PBE+U gives Cl substituting for O in TiO2-II in Pbcn (1 in 16) a computed width of the largest electronic gap close to E$_F$ of 2.115 eV and a computed gap between the highest occupied and lowest unoccupied levels of 0.615 eV. Measurements on TiO2 (Pbcn) find a band gap of 3.18 eV (powder, nanostructure, valence-loss EELS and UV-VIS diffuse reflectance).

DFT-PBEsol predicts that MgCdTi$_2$O$_6$ in R3 (remark: doubtful) has an electron effective mass of 2.46 m_e.